First-principles data

Compound  Symmetry  System  Theory  Calculated band gap [eV]  expt.
Cd2CaP2  P-3m1, trigonal  -  B3LYP  2.2  band gap 1.58 eV (powder, photoluminescence)
tetragonal TiSrO3  I4/mcm, tetragonal  -  LDA  1.9  band gap 3.25 eV (perovskite, single crystal, 8 K, time-gated photoluminescence)
Ga2InP2As  Imm2, orthorhombic  -  HSE06@PBE  1.5  -
ScGe2SbTe5  P3m1, trigonal  -  HSE  0.6  -
SnNiCu2  Cmcm, orthorhombic  +1% (001) biaxial strain  GGA-PBEsol  0.0  -
SnC7  P-43m  on the lattice of GeC7  LAK  1.7  -
VTe2  -  sheet, constrained to the MoTe2 lattice  GGA-PBEsol  0.0  -
SiO2  C2221  +1% uniaxial strain along [001]  HSE06@PBE  7.5  unstrained SiO2 (phase not stated): band gap 9.0 eV (300 K)